At the LDA level, ordered Mg0.5Zn0.5O (P-3m1, No. 164) (ε_[0001] = -0.5%, uniaxial) shows a calculated band-gap energy of 2.38 eV. As measured, Mg0.5Zn0.5O (alloy, P63mc) has a band gap of 4.5 eV (film).
According to r2SCAN, In4GaN3As2 (R3m, No. 160) has an average volume per atom of 19.2 Å^3/atom.
According to EAM (force field), Ag8Al (I4/mmm, No. 139) (ε_biax = +3% in the (110) plane) has an E(ε) − E(0) of 5.837 meV atom⁻¹ and a mean biaxial stress (tension positive) of 1.599 GPa.
According to SevenNet-l3i5 (machine-learned potential), Ti2NbIr (P42/mmc, No. 131) (remark: without LO-TO splitting) has a highest optical phonon frequency at Γ of 317 cm-1.
According to SevenNet-0 (machine-learned potential), Mg2ZnCu3 (R-3m) has a polycrystalline shear modulus in the Voigt-Reuss-Hill approximation of 27.62 GPa, an E_Hill of 74.90 GPa, a c11 of 126.2 GPa, a c12 of 66.65 GPa, a c13 of 64.33 GPa and a c33 of 137.8 GPa.
At the HSE06 level, BaAu3Si (Pm-3m, No. 221) shows a calculated band-gap energy of 0.00 eV.
At the r2SCAN+D3(BJ) level, La2TaNbO8 (Cm) shows a mean electronic dielectric constant ε_∞ of 4.854 and a polarization-averaged long-wavelength refractive index of 2.203.
According to PET-OMAD-S (machine-learned potential), Au2Pb2BiSb (P-4m2, No. 115) has a highest zone-center phonon frequency of the computed cell of 113.3 cm-1 and an alloy formation enthalpy from the F-43m parent compounds AuPbSb and AuPbBi of -3.018 meV atom⁻¹.
According to PBEsol, InGa4P2Sb3 (R3m) (on the lattice of InGa4P2As3) has a density of states within about 0.2 eV of the Fermi energy of 0.028 states/eV per atom.
At the optB88-vdW+SOC level, Ti4CrC4 (I4/m, No. 87) shows a density of states within about 0.2 eV of the Fermi energy of 0.429 states/eV per atom, a maximum local spin moment of 2.028 μ_B and a maximum absolute m_orb over all atomic sites of 0.018 μ_B.
According to PBEsol, scandium(III) sulfide (Fddd, No. 70) (remark: doubtful) has a mean electronic dielectric constant ε_∞ of 8.550 and a polarization-averaged long-wavelength refractive index of 2.924.
At the PET-OMat-S (machine-learned potential) level, Ca2N2F (C2/c, No. 15) (ε_biax = -1% in the (001) plane) shows an E(ε) − E(0) of 1.025 meV atom⁻¹ and a mean biaxial stress (tension positive) of -1.107 GPa.
According to PET-MAD-S 1.6 (machine-learned potential), Nb5In (P4/mmm, No. 123) (remark: without LO-TO splitting) has a highest optical phonon frequency at Γ of 203 cm-1.
According to SevenNet-0 (machine-learned potential), SrZn2Al2 (I4/mmm, No. 139) has an average volume per atom of 20.8 Å^3/atom.
According to r2SCAN, In2Ga3AlSb6 (Pmm2, No. 25) (remark: doubtful: the gap is so narrow that the bands may be inverted) has an average electron effective mass of 0.02 m0.
According to HSE06, TaIrAu (Imm2, No. 44) has an average volume per atom of 16.1 Å^3/atom.
According to r2SCAN, Ba2SrIn4O9 (R32, No. 155) (remark: doubtful: the cell and its end members may not have kept one structure) has an alloy formation enthalpy from the R32 parent compounds Ba3In4O9 and Sr3In4O9 of 14.94 meV atom⁻¹.
According to PBEsol, KNaSe (F-43m, No. 216) has a transverse acoustic velocity v_T in polycrystalline form of 1.785 km/s and a Debye characteristic temperature from elastic data of 188.3 K.
At the MACE-MPA-0 (machine-learned potential) level, NaBiSe2 (R-3m, No. 166) shows an average volume per atom of 27.7 Å^3/atom.
At the HISS level, Rb2PbSb2 (Ibam, No. 72) shows a calculated minimum direct band gap of 1.078 eV and a hole conductivity effective mass (directional harmonic mean) of 0.557 m0.
According to r2SCAN, Hf2PtPd (Cmmm, No. 65) (fixed Ti2PtPd cell) has a density of states within about 0.2 eV of the Fermi energy of 0.668 states/eV per atom and an average v_F of 6.138 10⁵ m/s.
According to TM, VMoSi (Ima2, No. 46) has a density of states within about 0.2 eV of the Fermi energy of 0.905 states/eV per atom.
At the PET-OMAD-S (machine-learned potential) level, CuAl2SbSe2 (I-4m2) shows a lowest zone-center optical phonon frequency (negative if imaginary) of 54.97 cm-1, a directionally averaged lattice thermal conductivity κ_L at 300 K of 8.492 W m⁻¹ K⁻¹, a 300 K lattice thermal conductivity (LTC) transverse to the c axis of 9.793 W m⁻¹ K⁻¹ and an isotopically pure lattice thermal conductivity κ_pure at 300 K, averaged over x, y and z of 8.616 W m⁻¹ K⁻¹.
At the PBEsol level, tantalum pentoxide (Cmmm, No. 65) (pressurized to 3 GPa) shows an average volume per atom of 13.6 Å^3/atom. In the lab, Ta2O5 (Pmmm) at ambient pressure shows a volume of 12.73 Å³/atom (diffraction).
According to r2SCAN+D3(BJ), CdHg2Te3 (I-4m2, No. 119) has an average volume per atom of 34.8 Å^3/atom.
At the r2SCAN level, ordered Cu2HgSi0.5Ge0.5S4 (Pm, No. 6) (uniaxial ε_[100] = +1%, ε_⊥ = 0) shows a lowest zone-center optical phonon frequency (negative if imaginary) of 33.60 cm-1.
According to HSE06, PbSnO3 (R-3) (remark: doubtful: it relaxed to a cell whose proportions differ from the given one's by over 8%) has an average volume per atom of 18.7 Å^3/atom. Experimentally, PbSnO3 (Fd-3m) has a volume of 15.39 Å³/atom (diffraction).
According to DD-RSH-CAM, ordered Mg0.5Zn0.5Zr0.5Ti0.5N2 (P2/m, No. 10) has a calculated band-gap energy of 1.98 eV.
At the r2SCAN level, Ti2TaVGe2 (P-4m2, No. 115) (fixed Ti2ZrVGe2 cell) shows an average distance from each atom to its closest neighbor of 2.664 Å and an avg. NN distance at the Ta site (8 neighbors) of 2.672 Å.
At the PBEsol level, Mo2CuRh (I4/mmm, No. 139) shows an average volume per atom of 13.8 Å^3/atom.
At the MS0 level, Nb2Al (P63/mmc, No. 194) shows a density of states within about 0.2 eV of the Fermi energy of 0.706 states/eV per atom.
According to r2SCAN+rVV10, AcZn2PN4 (I-42m) (+2.25% biaxial strain in the (100) plane) has an E(ε) − E(0) of 8.785 meV atom⁻¹ and a mean biaxial stress (tension positive) of 4.840 GPa.